SrCu₂Si [No. 194], in the unit cell of CaCu₂Si by OFR2 => mean density of states in a window of roughly ±0.2 eV centred on EF 0.325 states/eV per atom
In4NP2Sb [P3m1] by HSE06 => mean density of states in a window of roughly ±0.2 eV centred on EF 0.093 states/eV per atom, GH 27.70 GPa, aggregate Young's modulus Y (VRH) 72.94 GPa, single-crystal elastic constant C11 99.60 GPa, single-crystal elastic constant C12 48.51 GPa, single-crystal elastic constant C13 42.22 GPa
IrCuPt₄ [No. 97] by r2SCAN => mean density of states in a window of roughly ±0.2 eV centred on EF 1.123 states/eV per atom, polarization-averaged intraband plasma energy 3.534 eV, Drude plasma frequency for light polarized in the basal plane 2.858 eV, intraband plasma frequency ωp (E ∥ c) 4.597 eV, orientation-averaged ρλ product 12.57 10⁻¹⁶ Ω m², in-plane ρ0 × λ (⊥ c) 17.82 10⁻¹⁶ Ω m²
CrB-type ZrSi, ε = +2.4% along [010], all other strain components zero by r2SCAN => mean density of states in a window of roughly ±0.2 eV centred on EF 0.277 states/eV per atom, Fermi-surface average of vF 5.219 10⁵ m/s, strain energy per atom 9.994 meV/atom, axial stress under uniaxial loading (tensile positive) 7.313 GPa
HfS [No. 194], in the unit cell of TiS by HISS => mean density of states in a window of roughly ±0.2 eV centred on EF 0.278 states/eV per atom, Fermi-surface average of vF 5.337 10⁵ m/s
Ta₂AlC MAX phase, under biaxial strain of +2.4% in the (10-10) plane by r2SCAN => mean density of states in a window of roughly ±0.2 eV centred on EF 0.318 states/eV per atom, strain energy per atom 18.87 meV/atom, average in-plane stress (σxx + σyy)/2 (tensile > 0) 8.711 GPa
AgAuCuZn [Pmmm], on the lattice of RhAuCuZn by LDA (remark: doubtful: it relaxed to a cell whose proportions differ from the given one's by over 8%) => mean density of states in a window of roughly ±0.2 eV centred on EF 0.264 states/eV per atom, Fermi-surface average of vF 10.75 10⁵ m/s
CoCuTi₂ [No. 44], in the unit cell of CoCuAl₂ by PBEsol+SOC => mean density of states in a window of roughly ±0.2 eV centred on EF 1.069 states/eV per atom
TaNbTi [No. 74], in the unit cell of TaNbMn by PBEsol => mean density of states in a window of roughly ±0.2 eV centred on EF 1.224 states/eV per atom
CoPdNi₄ [No. 65], under biaxial strain of +0.75% in the (001) plane by HSE06 (remark: doubtful: the cell isn't fully relaxed) => mean density of states in a window of roughly ±0.2 eV centred on EF 0.366 states/eV per atom, spin polarization ratio near the Fermi energy -45.21 %, highest spin moment of any atom 2.361 Bohr magnetons, average in-plane stress (σxx + σyy)/2 (tensile > 0) 2.291 GPa
ZrTiZn₄ [No. 47] by r²SCAN+D3(BJ) => mean density of states in a window of roughly ±0.2 eV centred on EF 0.761 states/eV per atom
AuZn₂Ga [No. 123] by HSE06 => mean density of states in a window of roughly ±0.2 eV centred on EF 0.208 states/eV per atom
Al5Sn [Cmmm], on the lattice of Al5Ge by r²SCAN+D3(BJ) => mean density of states in a window of roughly ±0.2 eV centred on EF 0.370 states/eV per atom
ZrPt₂SSe₅ [No. 156] by LDA => mean density of states in a window of roughly ±0.2 eV centred on EF 0.102 states/eV per atom
Si3C [P-4m2] by vdW-DF3-opt2 => mean density of states in a window of roughly ±0.2 eV centred on EF 0.121 states/eV per atom
Ba2AuCu [R3m], +2.4% uniaxial strain along [1-100] by TM => mean density of states in a window of roughly ±0.2 eV centred on EF 0.707 states/eV per atom, Fermi-surface average of vF 3.374 10⁵ m/s
AgAl [No. 141] by PBEsol => mean density of states in a window of roughly ±0.2 eV centred on EF 0.365 states/eV per atom, polarization-averaged intraband plasma energy 8.065 eV, Drude plasma frequency for light polarized in the basal plane 8.326 eV, intraband plasma frequency ωp (E ∥ c) 7.516 eV, orientation-averaged ρλ product 8.354 10⁻¹⁶ Ω m², in-plane ρ0 × λ (⊥ c) 8.014 10⁻¹⁶ Ω m²
MnSi₂ [No. 181] by revTPSS => mean density of states in a window of roughly ±0.2 eV centred on EF 0.323 states/eV per atom, spin polarization ratio near the Fermi energy 99.06 %, highest spin moment of any atom 1.095 Bohr magnetons
Ti₂NiPd [No. 99] by v2-sregTM => mean density of states in a window of roughly ±0.2 eV centred on EF 1.129 states/eV per atom, Fermi-surface average of vF 2.121 10⁵ m/s
SiC [P-6m2] by r2SCAN => mean density of states in a window of roughly ±0.2 eV centred on EF 0.261 states/eV per atom, Fermi-surface average of vF 11.45 10⁵ m/s, energy difference ΔE with respect to the P63mc phase 1481 meV/atom
BaCaN₄ [No. 5], (001) biaxial strain, ε∥ = -3%, ε⊥ = 0 by r2SCAN => mean density of states in a window of roughly ±0.2 eV centred on EF 0.443 states/eV per atom, strain energy per atom 13.03 meV/atom, average in-plane stress (σxx + σyy)/2 (tensile > 0) -4.771 GPa
Ru₃Si [No. 225] by LAK => mean density of states in a window of roughly ±0.2 eV centred on EF 0.607 states/eV per atom, Fermi-surface average of vF 2.803 10⁵ m/s, spin polarization ratio near the Fermi energy 72.11 %, highest spin moment of any atom 2.109 Bohr magnetons
KTlSi [No. 187] by PBEsol => mean density of states in a window of roughly ±0.2 eV centred on EF 0.118 states/eV per atom, GH 16.13 GPa, aggregate Young's modulus Y (VRH) 40.03 GPa, single-crystal elastic constant C11 81.33 GPa, single-crystal elastic constant C12 29.18 GPa, single-crystal elastic constant C13 3.65 GPa
La₂Ge₂Se [No. 166], [0001], [11-20] shear strain component = +2.25% by HSE12 => mean density of states in a window of roughly ±0.2 eV centred on EF 0.243 states/eV per atom, strain energy per atom 1.932 meV/atom, shear stress 1.067 GPa
HfTaIn₄ [No. 123], under biaxial strain of +2% in the (001) plane by HISS+SOC => mean density of states in a window of roughly ±0.2 eV centred on EF 0.439 states/eV per atom, strain energy per atom 10.33 meV/atom, average in-plane stress (σxx + σyy)/2 (tensile > 0) 3.157 GPa
YPt₅ [No. 216], in the unit cell of YAu₅ by BLYP => mean density of states in a window of roughly ±0.2 eV centred on EF 1.169 states/eV per atom
BaSbAs [No. 156] by optB88-vdW => mean density of states in a window of roughly ±0.2 eV centred on EF 0.192 states/eV per atom
CuZnBi [No. 63] by rVV10 => mean density of states in a window of roughly ±0.2 eV centred on EF 0.313 states/eV per atom, GH 17.81 GPa, aggregate Young's modulus Y (VRH) 47.37 GPa, νH 0.330
Heusler ScCo₂Sn, under biaxial strain of -1.5% in the (001) plane by LDA => mean density of states in a window of roughly ±0.2 eV centred on EF 0.514 states/eV per atom, Fermi-surface average of vF 3.322 10⁵ m/s, spin polarization ratio near the Fermi energy 45.86 %, highest spin moment of any atom 0.572 Bohr magnetons; vs experiment: unstrained ScCo2Sn (Fm-3m): ordered moment = 0.55 μB (for Co, magnetization at 5 K)
ReRh₃ [No. 194] by AM05 => mean density of states in a window of roughly ±0.2 eV centred on EF 1.090 states/eV per atom
TiAlGe [No. 189], in the unit cell of ScAlGe by LDA => mean density of states in a window of roughly ±0.2 eV centred on EF 0.944 states/eV per atom, highest spin moment of any atom 0.001 Bohr magnetons
TaAu₃ [No. 194], in the unit cell of TaRh₃ by r2SCAN (remark: doubtful: the average over energy may be far from the value at the Fermi level itself, and can even change the other way) => mean density of states in a window of roughly ±0.2 eV centred on EF 0.625 states/eV per atom